DFT results

Ni$_2$ZrGe$_2$ in P4/nmm, tetragonal was studied in PBEsol, where its E$_f$ equals -0.6 eV per atom.
Within r²SCAN+rVV10, a (0 1 0)-oriented RhNi$_3$Si$_2$ surface in Pmc2$_1$, orthorhombic (slab thickness = 13.8 Å) is found to have a surface energy of 2.6 J/m².
Within HISS+SOC, Li$_2$BiSbTe$_4$ in P2/m, monoclinic is found to have a calculated widest gap in the density of states around E$_F$ of 0.661 eV and a calculated electronic gap between occupied and empty levels of 0.661 eV.
Within PBEsol, Li$_4$BaAs$_2$ in R$\bar{3}$m, rhombohedral (remark: without LO-TO splitting) is found to have an ω$_{max}$(Γ) of 406 cm^-1.
Experimentally, Ca3SiO (Pnma) has a volume of 20.98 Å³/atom (diffraction). Ca$_3$SiO in Imma, orthorhombic was studied in HSE06, where its V/N equals 21 Å³/atom.
A Se$_{Br}$ center in a sheet of CaOBr (1 out of 8) was studied in r²SCAN+rVV10 (remark: doubtful), where its ionization potential (IP) equals 7.0 eV.
Within r2SCAN, Nb$_2$MoRu$_9$ in P4/mmm, tetragonal is found to have a DOS within ~0.4 eV of E$_F$ of 1.022 states/eV per atom.
a (1 0 0)-oriented OsSbTe surface in P2$_1$/c, monoclinic (slab thickness = 12.1 Å) was studied in PBEsol, where its surface energy equals 1.2 J/m².
Vanadium replacing Al in elpasolite Rb$_2$NaAlF$_6$ (1 out of 4) was studied in r2SCAN (remark: doubtful: the run may have ended in a false, metastable or unconverged electronic or spin state), where its substitutional energy equals 2.8 eV.
Within PBEsol, a N$_{C}$ center in Hf$_4$AuC$_2$S in P$\bar{6}$m2, hexagonal (1 out of 8) is found to have a substitutional energy of -1.6 eV.
L12 Ni$_3$In was studied in vdW-DF2, where its DOS within ~0.4 eV of E$_F$ equals 1.133 states/eV per atom, its spin polarization near E$_F$ equals -22.14 % and its max. atomic spin moment m$_s$ equals 0.189 Bohr magnetons.
Within r2SCAN, ordered Zr$_{0.5}$Ti$_{0.5}$As in P$\bar{3}$m1, trigonal is found to have a DOS within ~0.2 eV of E$_F$ of 0.396 states/eV per atom, a Hill shear modulus of 74.84 GPa, a VRH Young's modulus of 187.2 GPa, a single-crystal elastic constant C11 of 192.6 GPa, a single-crystal elastic constant C12 of 80.57 GPa and a single-crystal elastic constant C13 of 92.11 GPa.